DFT results

ScAgZn4 in P63mc
functional: DFT-HSE06
formation enthalpy: -0.2 eV atom⁻¹

Pt2NiIrAl6 in P3m1
functional: optPBE-vdW
formation enthalpy: -0.9 eV atom⁻¹

Ge$_{6}$Si$_{5}$C$_{3}$ in Cm, #8
functional: DFT-HSE06
remark: doubtful: it includes the strain energy of another functional's geometry
formation enthalpy: 0.3 eV atom⁻¹

ruthenium palladium cobalt silicide RuPd$_{3}$Co$_{2}$Si$_{3}$ in Amm2, #38
functional: PET-OMat-S (machine-learned potential)
formation enthalpy: -0.5 eV atom⁻¹

radium zinc phosphide RaZn$_{2}$P$_{2}$ in P$\bar{3}$m1, #164
functional: TM
formation enthalpy: -0.6 eV atom⁻¹

Ti$_{4}$AuTl$_{3}$ intermetallic in P4/mmm, #123
functional: DFT-HSE06
remark: doubtful: it includes the strain energy of another functional's geometry
formation enthalpy: 0.0 eV atom⁻¹

Sc$_{4}$Co$_{2}$Sn$_{5}$ intermetallic in C2/m, #12
functional: MACE-MPA-0 (machine-learned potential)
formation enthalpy: -0.5 eV atom⁻¹

MgSnSi2O6 in R-3, R3 order with 75% unlike pairs
functional: rev-vdW-DF2
formation enthalpy: -2.5 eV atom⁻¹

scandium yttrium gallium antimonide Sc$_{2}$Y$_{2}$GaSb$_{5}$ in R$\bar{3}$m, #166
functional: DFT-HSE06
remark: doubtful: it includes the strain energy of another functional's geometry
formation enthalpy: -0.9 eV atom⁻¹

La$_{3}$Mg$_{4}$Sc intermetallic in P4/mmm, #123
functional: DFT-r2SCAN
formation enthalpy: -0.1 eV atom⁻¹

magnesium mercury tin selenide Mg$_{2}$HgSnSe$_{4}$ in Pmm2, #25
functional: DFT (LDA)
remark: doubtful: it includes the strain energy of another functional's geometry
formation enthalpy: -0.7 eV atom⁻¹

Ta8Pt in I4/mmm
functional: rSCAN
remark: doubtful: it includes the strain energy of another functional's geometry
formation enthalpy: -0.2 eV atom⁻¹

Sr2SnH8 in C2/m
functional: DFT-PBEsol
formation enthalpy: -0.1 eV atom⁻¹

ScV2B6 in P6/mmm, P6/mmm order with 42% unlike pairs
functional: PET-OMat-S (machine-learned potential)
formation enthalpy: -0.8 eV atom⁻¹

LaHgPb in P63mc
functional: DFT-PBEsol
formation enthalpy: -0.5 eV atom⁻¹

Ta2Se5 in Pmmn
functional: r2SCAN+rVV10
formation enthalpy: -0.5 eV atom⁻¹

ZrVPd2Si4 in Pmmm
functional: PET-OMAD-S (machine-learned potential)
formation enthalpy: -0.6 eV atom⁻¹

NbHf$_{2}$Se$_{3}$Te$_{3}$ in P3m1, #156
functional: DFT-HSE06
remark: doubtful: it includes the strain energy of another functional's geometry
formation enthalpy: -1.0 eV atom⁻¹

MgPb$_{4}$S$_{2}$Se$_{3}$ in R$\bar{3}$m, #166
functional: optB88-vdW
formation enthalpy: -0.8 eV atom⁻¹

CoNi$_{2}$In$_{4}$ intermetallic in R$\bar{3}$m, #166
functional: DFT-PBEsol
formation enthalpy: 0.0 eV atom⁻¹

ThNF in R-3m
functional: DFT-HSE06
formation enthalpy: -3.0 eV atom⁻¹

gold silver antimonide Au$_{2}$AgSb in P4/mmm, #123
functional: optB88-vdW
formation enthalpy: 0.2 eV atom⁻¹

rutile-type PdF2 in P42/mnm, started as Pnnm
functional: DFT-r2SCAN
formation enthalpy: -1.3 eV atom⁻¹
experiment: formation enthalpy = -495 kJ/mol (at 298 K, by solution calorimetry)

ordered In0.2Ga0.2Al0.6Sb in R3m, R3m ordering, 21% unlike pairs
functional: DFT-PBEsol
formation enthalpy: -0.1 eV atom⁻¹

magnesium niobium sulfide Mg$_{3}$Nb$_{2}$S$_{8}$ in C2/m, #12
functional: DFT-PBEsol
formation enthalpy: -1.0 eV atom⁻¹

NbRu intermetallic in P4/nmm, #129
functional: DFT-HSE06
remark: doubtful: it includes the strain energy of another functional's geometry
formation enthalpy: -0.2 eV atom⁻¹

Ti$_{3}$CrC$_{2}$N$_{2}$ in P$\bar{6}$m2, #187
functional: DFT-PBEsol
formation enthalpy: -0.7 eV atom⁻¹

C$_{2}$HgN$_{2}$S$_{2}$ in C2/m, #12
functional: r2SCAN+D3(BJ)
formation enthalpy: 0.2 eV atom⁻¹
experiment: formation enthalpy = 48 kcal/mol, or 0.297 eV/atom (thiocyanate, single crystal)

Hf$_{4}$FeCu$_{3}$ intermetallic in Pmmm, #47
functional: r2SCAN-L
remark: doubtful: it includes the strain energy of another functional's geometry
formation enthalpy: -0.1 eV atom⁻¹

TaYMgBaO$_{6}$ in F$\bar{4}$3m, #216
functional: DFT-r2SCAN
formation enthalpy: -3.2 eV atom⁻¹

Rb2PdS2 in Cmc21
functional: DFT-r2SCAN
formation enthalpy: -1.0 eV atom⁻¹

potassium ruthenium oxide KRuO$_{3}$ in Pm$\bar{3}$m, #221
functional: MACE-MPA-0 (machine-learned potential)
formation enthalpy: -1.3 eV atom⁻¹